DFT results

Compound & Symmetry & System & lab value & Method & Remark & Result \\
\hline
Zn2Hg3CdTe6 & #6 & bismuth-for-tellurium substitution (site 3 of 6), 1 of 12 replaced & - & HSE06 & - & computed widest gap near the Fermi level 0.207 eV; computed gap between filled and empty levels 0.000 eV \\
AlYGe2O7 & #5 & - & - & PBEsol & - & computed widest gap near the Fermi level 3.576 eV; computed gap between filled and empty levels 3.576 eV \\
potassium hexachloromanganate(II) (K4MnCl6) & #229 & - & - & HSE06 & - & computed widest gap near the Fermi level 4.640 eV; computed gap between filled and empty levels 4.640 eV; largest spin moment on one atom 4.627 μB \\
ordered In0.75Al0.25P0.75As0.25 & #25 & - & - & LDA & - & computed widest gap near the Fermi level 0.709 eV; computed gap between filled and empty levels 0.709 eV \\
GaAl6NP6 & Cm & - & - & HSE06 & - & computed widest gap near the Fermi level 1.640 eV; computed gap between filled and empty levels 1.640 eV \\
α-sodium trioxovanadate(V) & - & lithium-for-sodium substitution (site 2 of 2), 1 of 8 replaced & undoped NaVO3 (C2/c): band gap 3.1 eV (powder, 295 K, diffuse reflectance) & HISS & - & computed widest gap near the Fermi level 5.529 eV; computed gap between filled and empty levels 5.529 eV \\
wurtzite gallium(III) phosphide & - & rhenium-for-gallium substitution, 12.5% Re doping & GaP (wurtzite, P63mc): band gap 2.13 eV (nanostructure, 4 K) & HSE06 & - & computed widest gap near the Fermi level 0.513 eV; computed gap between filled and empty levels 0.513 eV \\
scheelite-type barium tungsten oxide & - & ruthenium-for-tungsten substitution, 1 of 8 replaced & - & PBEsol & doubtful & computed widest gap near the Fermi level 1.870 eV \\
Ag2CaSe2 & #164 & - & - & MS2 & - & computed widest gap near the Fermi level 0.817 eV; computed gap between filled and empty levels 0.817 eV \\
TiGeSi2O8 & #6 & aluminum-for-germanium substitution, 1 of 4 replaced & - & LAK & - & computed widest gap near the Fermi level 2.048 eV; computed gap between filled and empty levels 0.000 eV \\
AgK2Fr3Sb2 & #166 & phosphorus-for-antimony substitution, 1 of 8 replaced & - & HSE06 & - & computed widest gap near the Fermi level 1.270 eV; computed gap between filled and empty levels 1.270 eV \\
ordered In0.5Al0.5P0.5Sb0.5 & #1 & neutral aluminum vacancy (site 4 of 4), 32-atom host supercell & - & HSE06 & - & computed widest gap near the Fermi level 0.719 eV; computed gap between filled and empty levels 0.000 eV \\
TiSn2O4 & #135 & manganese-for-tin substitution, 1 of 8 replaced & undoped TiSn2O4 (P42/mbc): band gap 1.5 eV (powder, surface photovoltage spectroscopy) & PBE0-1/3 & - & computed widest gap near the Fermi level 3.273 eV; computed gap between filled and empty levels 3.273 eV; net spin moment of the cell 5 μB; largest spin moment on one atom 4.232 μB \\
titanium trisulphide (TiS3) & #11 & iridium-for-sulfur substitution (site 2 of 3), 1 of 24 replaced & undoped TiS3 (P21/m): band gap 0.9 eV (77 K, photocurrent spectroscopy) & optB88-vdW & doubtful: the moment doesn't fit the electron count, so bands are partly filled on this k-mesh & computed widest gap near the Fermi level 0.293 eV; computed gap between filled and empty levels 0.000 eV \\
VNaO2F2 & #4 & potassium-for-sodium substitution, 1 of 4 replaced & - & DD-RSH-CAM & - & computed widest gap near the Fermi level 6.276 eV; computed gap between filled and empty levels 6.276 eV \\
Zr6CI12 & #148 & - & - & HSE06 & - & computed widest gap near the Fermi level 1.202 eV; computed gap between filled and empty levels 0.667 eV \\
Cd4Pb3S5Se2 & #1 & aluminum-for-lead substitution (site 3 of 3), 1 of 6 replaced & - & HSE06 & - & computed widest gap near the Fermi level 1.179 eV; computed gap between filled and empty levels 0.000 eV \\
Tl2YAcSe4 & #10 & indium-for-thallium substitution (site 1 of 2), 1 of 8 replaced & - & DD-RSH-CAM & - & computed widest gap near the Fermi level 2.006 eV; computed gap between filled and empty levels 2.006 eV \\
KLaTi2O6 & Imm2 & - & - & HISS & - & computed widest gap near the Fermi level 4.168 eV; computed gap between filled and empty levels 4.168 eV \\
Si2Te & - & neutral silicon vacancy (next to 4 Si) in a sheet, 24-atom host supercell & - & HSE06 & - & computed widest gap near the Fermi level 0.519 eV; computed gap between filled and empty levels 0.000 eV \\
ordered Mg0.5Zn0.5S & #33 & - & - & LDA & - & computed widest gap near the Fermi level 2.838 eV; computed gap between filled and empty levels 2.838 eV \\
mullite-type Fe4Bi2O9 & - & magnesium-for-bismuth substitution, 1 of 4 replaced & undoped Fe4Bi2O9 (mullite-type, Pbam): optical gap 2.13 eV (powder, direct transition, calcined above 873 K, diffuse reflectance) & r2SCAN & not the ground state & computed widest gap near the Fermi level 0.469 eV; computed gap between filled and empty levels 0.000 eV \\
Sc3YC2S2 & #156 & neutral carbon vacancy (next to 3 Sc and 3 Y), 32-atom host supercell & - & r2SCAN & - & computed widest gap near the Fermi level 0.226 eV; computed gap between filled and empty levels 0.000 eV \\
ErAl3B4O12 & R32 & neutral B vacancy (site 1 of 2), 40-atom cell & - & RS-DDH & doubtful & computed widest gap near the Fermi level 2.847 eV; computed gap between filled and empty levels 2.094 eV \\